| Crystal | Symmetry | System | Theory | Remark | Result | observed |
|---|---|---|---|---|---|---|
| ReSTe | P-6m2, hexagonal | - | PBE+D3(BJ) | - | density of states within about 0.2 eV of the Fermi level 0.827 states/eV per atom; spin polarisation near the Fermi level 4.32 %; largest spin moment on one atom 0.227 μB | - |
| Pb₂Y | P6/mmm, hexagonal | - | PET-MAD-S 1.6 (machine-learned potential) | - | volume 29.1 Å³ per atom | Pb2Y (Cmcm): volume = 27.77 Å³/atom (diffraction) |
| γ-cuprous iodide | - | - | DFT (PBE) | - | electron effective mass 0.15 electron masses | electron mass = 0.3 m_e (quoted handbook value) |
| GeSi5N8 | Pm | +6.75% shear strain between [010] and [001] | DFT (PBEsol) | - | computed smallest direct gap 4.140 eV | - |
| tungsten trisulphide | Pm-3m, cubic | - | vdW-DF-C09 | doubtful: it includes the strain energy of another functional's geometry | formation energy -0.23 eV per atom | - |
| Ag₃Pd₃Sn₂ | Pmm2, orthorhombic | under biaxial strain of +2% in the (001) plane | MACE-MPA-0 (machine-learned potential) | - | volume 18.1 Å³ per atom | - |
| MoSe₄Te₄W₃ | Pmm2, orthorhombic | uniaxial ε_[001] = +2%, ε⊥ = 0 | PBE0@PBE | - | computed smallest direct gap 1.904 eV | - |
| Hf₂W | Cmmm, orthorhombic | - | PET-MAD-S 1.6 (machine-learned potential) | - | bulk modulus 115 GPa | - |
| HfS₄Zr | P-3m1, trigonal | uniaxial ε_[1-100] = -2.4%, ε⊥ = 0 | DFT (LDA) | - | electron effective mass 0.46 electron masses | - |
| cesium monoxide | R-3m, rhombohedral | uniaxial ε_[1-100] = +3%, ε⊥ = 0 | DFT (PBE) | without LO-TO splitting | highest zone-center phonon 263 cm⁻¹ | - |
| Sb₄SrZn₄Zr | P2/m, monoclinic | under biaxial strain of +3% in the (001) plane | PET-OMat-S (machine-learned potential) | - | volume 26.0 Å³ per atom | - |
| tetragonal perovskite NbO₃Sr | I4/mcm, tetragonal | - | DFT (PBE) | - | volume 13.3 Å³ per atom | NbO3Sr (Pnma): volume = 13.07 Å³/atom (diffraction) |